DFT results

Si (P43212) / optPBE-vdW / V/N: 19 Å3/atom [experimental value: Si (Fd-3m): volume = 20.02 Å³/atom (diffraction)]
Cs3NiO2 (P42/mnm) / mBEEF / V/N: 29 Å3/atom
BaSrNi6 (R-3m), at 4 GPa / GGA-PBEsol / V/N: 17 Å3/atom
K3SiH7 (P4/mbm) / PET-MAD-S 1.6 (machine-learned potential) / V/N: 14 Å3/atom
Co3AlCu3 (Imm2) / GGA-PBEsol / V/N: 11 Å3/atom
K2MnGeF6 (R-3), +2% equibiaxial strain in (0001) / r²SCAN / V/N: 16 Å3/atom
K2TaAlO6 (Fm-3m) / GGA-PBEsol / V/N: 12 Å3/atom
Hf4AuGeC2 (P-6m2), -3% equibiaxial strain in (0001) / r²SCAN / V/N: 15 Å3/atom